According to PBEsol, C5 Si2 Ta2 Ti1 in P3m1 (at 5 GPa) has a volume of 12.0 Å^3/atom.
According to r2SCAN+SOC, BaZn2 in Imma has a volume of 25.7 Å^3/atom.
At the r2SCAN level, NiPdAu7 in P-31m shows a near-Fermi-level density of states (DOS, window half-width ≈ 0.4 eV) of 0.533 states/eV per atom.
According to r2SCAN, Al1 P1 Zr3 in Cmcm has a θ<sub>D</sub> from the mean sound velocity of 372.5 K.
According to r2SCAN+D3(BJ), C<sub>2</sub>H<sub>7</sub>ClN<sub>4</sub>O<sub>5</sub> in P2<sub>1</sub>/c (at 6 GPa) has an a of 7.731 Å, a lattice parameter b of 8.687 Å, a unit cell dimension c of 9.157 Å, a ρ<sub>calc</sub> of 2.275 g cm⁻³, an average nearest-neighbor distance of 1.164 Å and a shortest H nearest-neighbour distance of 1.006 Å.
According to M06-SX, Ru3 Ta1 in I4/mmm has a calculated bandgap of 0.00 eV.
At the r2SCAN level, Au2 Cu1 In1 in I4/mmm shows a near-Fermi-level density of states (DOS, window half-width ≈ 0.2 eV) of 0.267 states/eV per atom, a ⟨v<sub>F</sub>⟩ of 13.77 10⁵ m/s and a relative energy vs. the Pmmn polymorph of 15.76 meV/atom.
At the HSE12s level, orthorhombic SiP shows a calculated smallest direct gap of 1.929 eV. Experimentally, it has a band gap of 1.71 eV.
According to r2SCAN+D3(BJ), C3H5N3O8 in Cmc21 (-0.5% biaxial strain in the (001) plane) has a calculated bandgap of 4.08 eV.
At the r2SCAN level, Se3 Ta2 in P2<sub>1</sub>/m (+1.5% uniaxial strain along [100], other dimensions held) shows a near-Fermi-level density of states (DOS, window half-width ≈ 0.2 eV) of 0.399 states/eV per atom.
According to vdW-DF3-opt2, Au3NbSeTe3 in R3m has an electron effective mass of 0.51 mₑ.
According to rev-vdW-DF2, Nb1 S2 Se2 V1 in P-3m1 has a magnetic moment per atom of 0.09 Bohr magnetons per atom.
At the optB86b-vdW level, NbO in P-6m2 shows a near-Fermi-level density of states (DOS, window half-width ≈ 0.2 eV) of 0.529 states/eV per atom and a ⟨v<sub>F</sub>⟩ of 6.084 10⁵ m/s.
According to r2SCAN, SrPdBr6 in R-3 has a VRH shear modulus G of 8.83 GPa, an isotropic Young's modulus in the Voigt–Reuss–Hill (VRH) scheme of 23.61 GPa, a C11 of 35.92 GPa, a C12 of 15.42 GPa and a C13 of 18.67 GPa.
According to r2SCAN, Cl4 Cu2 Mg1 in I-42m has an E<sub>f</sub> of -1.19 eV atom⁻¹.
According to LDA, Cr1 Ga1 Ru1 in P3m1 (remark: doubtful: it includes the strain energy of another functional's geometry) has an E<sub>f</sub> of -0.01 eV atom⁻¹.